Calculated properties

In experiments on MgGeO3 (Pbca), the static permittivity is 6.8 (polycrystal, microwave dielectric measurement). When MgGeO3 [C2/m] is calculated with GGA-PBEsol, the static relative permittivity is 9.
We ran GGA-PBE on Zn₄SSeTe₂ [Amm2, orthorhombic] (remark: doubtful) and found that its static relative permittivity is 12.
When YTaO₄ (yttrium tantalate) [P2₁, monoclinic] is calculated with GGA-PBEsol, the static relative permittivity is 23.
We ran GGA-PBE on CdZn3SeSTe2 [Cm] (remark: doubtful) and found that its static relative permittivity is 12.
We ran GGA-PBEsol on Mg₄AsCl₅ [P-62m, hexagonal] and found that its static relative permittivity is 10.
When GaAlIn₂O₆ [R3, rhombohedral] is calculated with GGA-PBEsol, the static relative permittivity is 14.
When Al₂In₂P₃As [Cm, monoclinic] is calculated with GGA-PBE (remark: doubtful), the static relative permittivity is 13.
In the lab, MgTiO3 (R-3) shows a static permittivity of 16.5 (ceramic, at microwave frequency, slow cooled). When MgTiO3 [R32] is calculated with GGA-PBEsol, the static relative permittivity is 53.